1. Zn15BeGa8O16N8 (P1): B3LYP V/N 11.9 A^3/atom
2. SbAs₃Se₆ (P1̄): r²SCAN+rVV10 V/N 26.9 A^3/atom
3. Ta₆OsPt (Pm3̄): DFT (r2SCAN) V/N 17.1 A^3/atom
4. SrCaAl₂Si₂N₆ (P1): DFT (r2SCAN) V/N 12.0 A^3/atom
5. Na2MoO4 (Fd-3m): r²SCAN+rVV10 V/N 13.1 A^3/atom [experimental value: volume 13.50 Å³/atom (298 K, diffraction)]
6. In8(AsBrF5)(AsF6)7 (P1): DFT (r2SCAN) V/N 15.7 A^3/atom
7. Ti₃Cu₄Ga₄ (Immm): DFT (r2SCAN) V/N 14.5 A^3/atom
8. AlTi₇N₈ (Fm3̄m): r²SCAN+rVV10 V/N 9.3 A^3/atom